DFT results

crystal  space group  system  functional  formation energy [eV/atom]  measured
monoclinic ZnBe₃Se₄  Cm  ISPIN = 1  r2SCANh  -0.93  -
orthorhombic Ta₃Se₇  Pmmn  -  r2SCAN+rVV10  -0.82  -
monoclinic TaNi₂Cu  C2/m  -  r²SCAN  -0.20  -
CaBe3O4  P-62c  -  r²SCAN  -2.96  -
tetragonal hafnium titanate  I4₁md  -  r²SCAN  -3.51  HfTiO4 (orthorhombic alpha-PbO2 type, disordered, Pbcn): formation enthalpy = -2034 kJ/mol, or -3.513 eV/atom (powder, 298 K, oxide-melt solution calorimetry with tabulated oxide enthalpies)
tetragonal GaSn₂Bi  I-42d  -  r2SCAN+rVV10  0.05  -
tetragonal TiPt₈  I4/mmm  -  r²SCAN  -0.49  -
tetragonal Nb₅O₄  I4/m  -  PBEsol  -1.55  -
monoclinic SrMgCdP₂  Cm  -  PBEsol  -0.81  -
GaGeSe4  I-42m  -  r2SCAN+rVV10  -0.36  -
tetragonal La₂Ta₂O₇Cl₂  P4₂/m  -  PBEsol  -3.02  -
TlY8Mn7O24  P-1  -  r2SCAN+U  -2.94  -
Ga27As25N2  P1  -  HSE06  -0.40  -
monoclinic Cs₂GaTaSe₄S  C2  -  r2SCANh  -1.23  -
triclinic Cs₂₄Sn₇As₂Te₂₃  P1  -  HSEsol  -0.94  -
orthorhombic Ca₂AuN  Cmcm  -  r²SCAN  -0.93  -
orthorhombic Li₂Ni₂B  Pbam  -  r²SCAN  -0.21  -
triclinic RbNb₄O₁₀  P-1  -  r²SCAN  -2.81  -
Pm8Al3N6  P-3m1  -  r²SCAN  -1.29  -
orthorhombic ScCrTa₂O₈  Imm2  -  HSE06  -3.00  -
tetragonal LiTlCa₂O₄  I4/mmm  -  r2SCAN+rVV10  -2.29  -
monoclinic HfTi₂O₆  C2/m  -  r²SCAN  -3.44  -
tetragonal BaSrRu₂Rh₂As₄  P-4m2  -  r²SCAN  -0.89  -
Ge4Te3S  R3m  -  r2SCAN+D4  -0.06  -
BaSrCa5Bi2SiO6  Cmcm  -  r²SCAN  -2.61  -
cubic NbPtAl  F-43m  -  r²SCAN  -0.80  -
monoclinic CaPbV₂O₈  C2  -  r²SCAN  -2.30  -
Zr12As13  P-3m1  -  r²SCAN  -1.25  -
monoclinic YNb₂C₃  C2/m  -  r²SCAN  -0.57  -
Gd16O25  R3  -  r²SCAN  -3.60  -
Co3Al  Pm-3m  -  r²SCAN  -0.17  -
orthorhombic ThTeSe  Pnma  -  r²SCAN  -1.80  -